Calculated properties

crystal, symmetry, system, functional, remark, result, measured
Ru1 Si2 Ti2, P4/mbm, -, PET-MAD-S 1.6 (machine-learned potential), -, C44 117.5 GPa; Poisson's ratio from the Hill-averaged bulk and shear moduli 0.255; longitudinal sound velocity v_l (polycrystalline) 6.863 km/s; aggregate shear-wave velocity V_S 3.934 km/s; θ_D from elastic constants 534.9 K, -
Hf1 S6 Zr2, R-3, "niobium incorporated on the hafnium sublattice, 1 in 4", r²SCAN+D3(BJ), -, lattice parameter along the a axis 6.288 Å; lattice parameter c 17.55 Å; mean dopant-site bond length (CN = 6) 2.483 Å; relative change in volume per atom -1.572 %, -
As2 P1 Pd4 Sb1 Zr3, Fmm2, -, r²SCAN, -, formation energy per atom -0.81 eV atom⁻¹, -
YCuPb, P63mc, "(10-10) surface, 3.9 Å film", HSE06, -, average DOS within approximately ±0.2 eV of the Fermi level 0.439 states/eV per atom, -
Al1 As2 In1, Amm2, "lead incorporated on the indium sublattice (8-fold site), 1 in 12", PBEsol, -, substitution energy 0.25 eV, -
Pb1 Rb2 S4 Th1, P2/m, -, MS1, doubtful: it includes the strain energy of another functional's geometry, formation energy per atom -1.47 eV atom⁻¹, -
beta-dichromium nitride, P-31m, "titanium incorporated on the chromium sublattice, 1 in 18", PBEsol, -, substitution energy -1.47 eV, -
Ag1 O6 Sr2 W1, C2/m, -, HSEsol, -, average DOS within approximately ±0.4 eV of the Fermi level 0.192 states/eV per atom, -
Sc3MoN4, P2/c, "neutral Mo vacancy, 32-atom cell", TM, -, average DOS within approximately ±0.4 eV of the Fermi level 0.204 states/eV per atom, -
Ge7 Mn1 Ti9, P-31m, far pair, HSEsol, doubtful: it includes the strain energy of another functional's geometry, pair interaction energy (negative = attractive) 0.208 eV, -
In1 Pt4, -, "thin (100)-oriented layer, about 9 Å thick ({310} on the underlying cubic axes)", HSE06, -, calculated E_gap 0.00 eV, -
Ge6 Mn1 Ni4, I-42m, -, r²SCAN, -, formation energy per atom -0.08 eV atom⁻¹, -
bismuth tantalate (BiTaO4), P-1, "iridium incorporated on the tantalum sublattice (site 1 of 2), 1 in 4", HSE06, doubtful, calculated largest energy gap near the Fermi level 1.567 eV, "undoped BiTaO4 (P-1): band gap = 3.06 eV (powder, UV-vis diffuse reflectance)"
Al1 Ga1 Li4 Rh2, P-4m2, -, PBEsol+DMFT, -, calculated E_gap 0.00 eV, -
TiPtAl5, P4/mmm, -, vdW-DF-cx, -, average DOS within approximately ±0.4 eV of the Fermi level 0.493 states/eV per atom, -
Ba2 N2 Ni1, I4/mmm, "(001) surface, 12.6 Å film", r²SCAN, -, maximum local spin moment 1.085 Bohr magnetons, -
Pt4 S1 Se6 Te1, P1, -, SOGGA, -, average DOS within approximately ±0.4 eV of the Fermi level 0.291 states/eV per atom, -
Fe2 Sb3, R-3c, "(10-11) surface, 5.2 Å film", PBEsol, -, specific surface energy 0.70 J m-2, -
Al3 Ga1 N4, P-4m2, "neutral nitrogen-site vacancy (next to 2 Al and 2 Ga), 32-atom cell", r²SCAN+rVV10, doubtful, M_tot per cell 0.500 Bohr magnetons; maximum local spin moment 0.019 Bohr magnetons, -
La1 Mg1 Pd1 Si2, I-4m2, "(100) surface, 8.3 Å film", r²SCAN, -, specific surface energy 1.46 J m-2, -
Ca3 Sr7, P-1, "(001) surface, 10.2 Å film", HSE06, -, work function 2.73 eV, -
Fr2MoOCl5, I4mm, -, BEEF-vdW, -, magnetization M 0.11 μB per atom, -
S1 Se5 Sn2 Ta1, Cm, "nanosheet, 2 layers", HSE06+D3(BJ), doubtful, work function 5.33 eV, -
Mo3 Rb1 Se3, P63/m, "(0001) surface, 11.2 Å film", PBEsol, -, specific surface energy 0.94 J m-2, -